Q: What does HSE give for LuAcCl6 [P-6]?
A: The calculated direct gap Eg^dir is 5.78 eV.

Task: estimate the r2SCAN+rVV10 result for rhombohedral bismuth(III) selenide.
Answer: bulk modulus B0 33 GPa
Experiment gives it a bulk modulus of 32.9 GPa (powder, equation-of-state fit).

Q: What does GGA-PBE give for GeS (germanium monosulfide) [Cmcm]?
A: The total magnetic moment per atom is 0.00 μB per atom.

Task: estimate the r²SCAN result for GdCo2Ni3 [P6/mmm].
Answer: total magnetic moment per atom 0.45 μB per atom

Q: What does r2SCAN+rVV10 give for CuLuCsSe3 [Cmcm] (remark: the magnetic order is undecided)?
A: The largest atom-resolved magnetic moment is 0.10 μ_B, the magnetisation μ0M is 0.02 T, the magnitude of the spin polarization at the Fermi level is 22 % and the energy by which FM order is favored over the best competing order is 3 meV per magnetic atom.

Task: estimate the r²SCAN result for MnLiO3 [Cc].
Answer: spin polarisation of the current along its most favourable direction 0.0 %, maximal altermagnetic spin-splitting energy 0.00 eV, average altermagnetic spin splitting 0.000 eV and E(lowest non-altermagnetic order) − E(lowest altermagnetic order) -125.9 meV per magnetic atom

Q: What does HSE give for BiGaO3 [Cm]?
A: The calculated band gap Eg is 3.25 eV.

Q: What does HSE give for NaLiSO4 (lithium sodium sulfate) [I-4]?
A: The total magnetic moment per atom is 0.00 μB per atom.

Task: estimate the r²SCAN result for Bi2CuO4 [P4/ncc].
Answer: total magnetic moment per atom 0.00 μB per atom

Task: estimate the HSE result for TiCa2GeO6 [C2/m].
Answer: calculated band gap Eg 4.54 eV

Q: What does r²SCAN give for Fe4MnS7 [C2]?
A: The calculated density is 3.28 g/cm^3, the energy relative to competing phases is 54 meV atom⁻¹ and the cohesive energy of the solid is 4.13 eV per atom.

Q: What does r²SCAN give for Pb6PrLi [Fm-3m] (remark: 4f moments left out)?
A: The total magnetic moment per atom is 0.00 μB per atom.

Q: What does r²SCAN give for TaAu2CsTe4 [P2]?
A: The V/N is 39.1 Å³/atom.

Q: What does r2SCAN+U give for ScFeO3 [P63/mmc]?
A: The total magnetic moment per atom is 0.00 μB per atom.

Q: What does HSE give for ErK3O3 [C2/m] (remark: 4f levels left out)?
A: The calculated direct gap Eg^dir is 3.70 eV.

Q: What does r²SCAN give for Sr3CaBi2 [Immm]?
A: The V/N is 38.0 Å³/atom.

Task: estimate the DD-r2SCANH with spin-orbit coupling result for Sr3GeO5 [I4cm].
Answer: excess of the smallest direct bandgap over the fundamental bandgap at the DD-r2SCANH level 0.00 eV

Q: What does r²SCAN give for LiCs3BS4 [P-1]?
A: The V/N is 32.4 Å³/atom.

Task: estimate the HSEsol result for PtBe2S3 [P42/mmc].
Answer: V/N 15.5 Å³/atom

Task: estimate the GGA-PBE result for Ta2Os5SiB2 [P4/mbm].
Answer: calculated density 17.47 g/cm^3, energy relative to competing phases -63 meV atom⁻¹, cohesive energy of the solid 8.01 eV per atom and Fermi-level density of states 0.38 per eV per atom

Q: What does r²SCAN give for BiMg4RbAs2 [P4/mmm]?
A: The calculated density is 3.92 g/cm^3, the energy relative to competing phases is 75 meV atom⁻¹ and the cohesive energy of the solid is 2.61 eV per atom.

Q: What does r2SCAN+U give for ordered Na0.75Li1.25FeO3 [P1]?
A: The calculated density is 3.77 g/cm^3 and the energy relative to competing phases is 16 meV atom⁻¹.

Task: estimate the r2SCAN+rVV10 result for cubic spinel V2MgO4.
Answer: calculated density 4.34 g/cm^3, energy relative to competing phases -6 meV atom⁻¹ and cohesive energy of the solid 6.10 eV per atom
Experiment gives it a density of 4.31 g/cm³ (magnesiocoulsonite, spinel, natural mineral).

Q: What does r2SCAN+rVV10 give for geversite (platinum diantimonide)?
A: The bulk modulus B0 is 123 GPa.

Task: estimate the r²SCAN result for RbAlW2O8 (rubidium aluminum tungstate) [P-3m1].
Answer: high-frequency dielectric constant ε∞ (r2SCAN) 2.74

Q: What does r²SCAN give for ZnYSi [I-4m2] (no spin)?
A: The calculated density is 5.16 g/cm^3, the cohesive energy of the solid is 4.11 eV per atom and the Fermi-level density of states is 0.404 per eV per atom.

Q: What does r2SCAN+U+rVV10 give for Fe2Cs6Cl7F5 [P4/mmm]?
A: The V/N is 26.0 Å³/atom.

Task: estimate the PBE+U result for ilmenite-type manganese metagermanate [R-3].
Answer: formation enthalpy -2.03 eV per atom

Task: estimate the HSE result for IrBiSe2S [Pnma].
Answer: calculated band gap Eg 1.25 eV

Task: estimate the r2SCAN+rVV10 result for Mn5N2H6Se5 [Imm2].
Answer: energy relative to competing phases 19 meV atom⁻¹

Task: estimate the HSE result for AcNaFr2Cl6 [R-3].
Answer: calculated direct gap Eg^dir 6.23 eV, calculated density 4.18 g/cm^3 and energy relative to competing phases -17 meV atom⁻¹

Task: estimate the r²SCAN result for NaKS [P-43m].
Answer: formation enthalpy -1.23 eV per atom